First-principles data

rutile SnO2 (P42/mnm) was studied in PET-OMAD-S (machine-learned potential), where its elastic constant C44 equals 87.47 GPa, its frequency of the highest optical mode at Γ in the computed cell equals 723.4 1/cm and its ν_VRH equals 0.379. When SnO2 (P42/mnm) is measured, the C44 is 103.1 GPa (single crystal, 300 K) and the Poisson's ratio is 0.29 (single crystal, Voigt-Reuss-Hill average of ultrasonic elastic constants).
D022 Al3Ti (I4/mmm, tetragonal) (1.5 GPa) was studied in PET-OMAD-S (machine-learned potential), where its elastic constant C44 equals 95.17 GPa, its ν_VRH equals 0.182, its polycrystalline longitudinal elastic wave velocity v_l equals 8.001 km/s, its polycrystalline transverse sound velocity equals 4.987 km/s and its elastic Debye temperature θ_D equals 658.0 K. Measurements on Al3Ti (tetragonal, I4/mmm) at ambient pressure find a C44 of 92 GPa (single crystal). Measurements on Al3Ti (I4/mmm) at ambient pressure find a Poisson's ratio of 0.196 (ultrasonic pulse echo) and a Debye temperature of 681 K (single crystal, 295 K, from elastic constants, ultrasonic velocities).
HfZrCSi (P4/mmm) was studied in MACE-MPA-0 (machine-learned potential), where its elastic constant C44 equals 68.52 GPa, its ν_VRH equals 0.240, its polycrystalline longitudinal elastic wave velocity v_l equals 5.956 km/s, its polycrystalline transverse sound velocity equals 3.483 km/s and its elastic Debye temperature θ_D equals 454.2 K.
Within GGA-PBEsol, ZrPtGe (F-43m) is found to have an elastic constant C44 of 78.69 GPa, a ν_VRH of 0.319, a polycrystalline longitudinal elastic wave velocity v_l of 4.858 km/s, a polycrystalline transverse sound velocity of 2.504 km/s and an elastic Debye temperature θ_D of 311.6 K.
Within GGA-PBEsol, InAg2Mg (Fm-3m, cubic) is found to have an elastic constant C44 of 57.00 GPa and a ν_VRH of 0.364.
NbMo2CN2 (P3m1, trigonal) was studied in PET-OMat-S (machine-learned potential), where its elastic constant C44 equals 167.8 GPa, its ν_VRH equals 0.259, its polycrystalline longitudinal elastic wave velocity v_l equals 8.287 km/s, its polycrystalline transverse sound velocity equals 4.727 km/s and its elastic Debye temperature θ_D equals 711.9 K.
ZnMgSe2 (P3m1, trigonal) was studied in PET-MAD-S 1.6+D3(BJ) (machine-learned potential), where its elastic constant C44 equals 17.25 GPa, its ν_VRH equals 0.327, its polycrystalline longitudinal elastic wave velocity v_l equals 4.419 km/s, its polycrystalline transverse sound velocity equals 2.239 km/s and its elastic Debye temperature θ_D equals 258.6 K.
WNbC (P4/nmm, tetragonal) was studied in PET-MAD-S 1.6 (machine-learned potential), where its elastic constant C44 equals 114.1 GPa, its ν_VRH equals 0.293, its polycrystalline longitudinal elastic wave velocity v_l equals 6.084 km/s, its polycrystalline transverse sound velocity equals 3.293 km/s and its elastic Debye temperature θ_D equals 464.5 K.